DFT results

We ran r²SCAN+U on double perovskite La2NiIrO6 and found that its mean atomic volume is 12.4 Å^3/atom. We ran r²SCANh on cesium lithium tantalum oxide (Cs2LiTaO4) in Cmc21 and found that its mean atomic volume is 20.4 Å^3/atom. When CaCu2Si2 in I4/mmm is calculated with r2SCAN, the mean atomic volume is 16.1 Å^3/atom. Experimentally, CaCu2Si2 (I4/mmm) has a volume of 16.32 Å³/atom (diffraction). When BaGe2Sb2 in P42mc is calculated with r2SCAN, the mean atomic volume is 31.7 Å^3/atom. We ran r²SCAN+U on MnFeO2 in P-4m2 and found that its mean atomic volume is 12.6 Å^3/atom. When AgCuHgSiTe4 in I-4 is calculated with r²SCAN+rVV10, the mean atomic volume is 29.2 Å^3/atom. When barium bismuth tantalum oxide (Ba2BiTaO6) in R-3 is calculated with r2SCAN, the mean atomic volume is 15.8 Å^3/atom. When hexagonal gallium sesquisulfide is calculated with r2SCAN, the mean atomic volume is 22.0 Å^3/atom. Experiment gives Ga2S3 (Cc) a volume of 21.34 Å³/atom (294 K, diffraction). When potassium lanthanum sulfide (K2LaS2) in P-3m1 is calculated with r2SCAN, the mean atomic volume is 36.7 Å^3/atom. We ran r²SCANh on TlBaTiTaO6 in R3m and found that its mean atomic volume is 13.2 Å^3/atom. We ran HSE06 on Mg9Be6O4N7F in P1 and found that its mean atomic volume is 8.5 Å^3/atom. We ran r²SCAN+rVV10 on Be3P2 (beryllium phosphide) in Pmma and found that its mean atomic volume is 13.2 Å^3/atom.